Calculated properties

Ba2SrRuS6 [I4/m] by PET-OMat-S (machine-learned potential) => volume 25.4 Å^3/atom
Pb2HgSTe2 [I4/mmm] by SevenNet-0 (machine-learned potential) => volume 32.8 Å^3/atom
CuHg2GaSe4 [Ama2] by r2SCAN meta-GGA => ΔHf -0.40 eV/atom
TiSn3SSe7 [P3m1] by r2SCAN+D3(BJ) => reciprocal of the direction-averaged inverse hole effective mass 0.189 mₑ
CN6O [Pnma], +0.75% equibiaxial strain in (001) by r2SCAN0 => calculated direct gap Eg,dir 5.851 eV
WInCl6 [F-43m] by vdW-DF3-opt1 => N(E) within ~0.2 eV of EF 0.928 states/eV per atom
BiTeS [C2/m], +2% equibiaxial strain in (001) by PET-OMAD-S (machine-learned potential) => volume 30.7 Å^3/atom
C26H10F4S4 [P21/c], at 1 GPa by rev-vdW-DF2 => volume 10.6 Å^3/atom; vs observed: C26H10F4S4 (P21/c) at ambient pressure: volume = 11.46 Å³/atom (113 K, diffraction)
In2Ga5 [R-3m] by PET-OMAD-S (machine-learned potential) (remark: without LO-TO splitting) => highest optical phonon frequency at Γ 147 cm⁻¹
Ba2Zr2N5 [P4/mmm] by SevenNet-0 (machine-learned potential) => ΔHf -0.73 eV/atom
MnCo7 [Im-3m] by DFT (PBEsol) => volume 10.8 Å^3/atom
Rb4ZrTiBi4 [I222] by r2SCAN+SOC => ΔHf -0.46 eV/atom